DFT results

KLi2AuO2 (Imm2); HSE06@PBE; calculated direct band gap: 2.339 eV
carborundum (SiC) (P3m1); TASK; calculated band-gap energy: 2.43 eV; vs measured: SiC (3C): band gap = 2.3 eV (indirect; same value listed for 0 K and room temperature)
2H-indium(III) arsenide, +2.4% (11-20) biaxial strain, out-of-plane dimension fixed; HSE06 (remark: doubtful: the step to a band edge, which was taken from another method's bands, may not hold here); calculated band-gap energy: 0.00 eV; vs measured: InAs (wurtzite, P63mc): band gap = 0.48 eV (nanostructure, 10 K, polarized photocurrent spectroscopy)
Na6SbBi (P-6m2), +1% uniaxial strain along [1-100]; PBE; unit-cell edge length a: 5.460 Å; lattice constant c: 9.647 Å; mass density: 3.147 g/cm³; avg. NN distance r_NN: 3.159 Å; minimum first-shell coordination distance d_min of Na: 3.136 Å; longest Na–X distance (X = first-shell neighbor): 3.579 Å
Sc2MgCdGa2O8 (Pm); PBE; electron effective mass: 0.37 m_0
GeSe, sheet, +1.5% biaxial strain in its plane; r2SCAN+rVV10; conduction band minimum below the vacuum level: 3.37 eV
HoMn6Zn2Sn4 (P6/mmm); PBE; volume: 17.1 Å³ per atom
NaMnVF6 (P42nm); PBEsol; volume: 12.8 Å³ per atom
In2ScAlN4 (R3m), +1% (0001) biaxial strain; r²SCAN; calculated band-gap energy: 2.07 eV
In3AlP4 (R3m); PBEsol; mass density: 4.269 g/cm³; avg. NN distance r_NN: 2.472 Å; unit-cell edge length a: 4.083 Å; lattice constant c: 40.03 Å; ⟨d_NN⟩ (P site, 4-fold coordination): 2.502 Å
ZrSn3Se8 (P-3m1), -0.75% (0001) biaxial strain; rVV10; unit-cell edge length a: 3.872 Å; lattice constant c: 24.62 Å; mass density: 5.608 g/cm³; avg. NN distance r_NN: 2.758 Å; minimum first-shell coordination distance d_min of Se: 2.735 Å; longest Se–X distance (X = first-shell neighbor): 2.766 Å
Cd2AsCl (P3m1), +2% uniaxial strain along [0001]; PW91; total energy per atom referenced to zero strain: 0.819 meV/atom; uniaxial stress σ (positive in tension): 0.432 GPa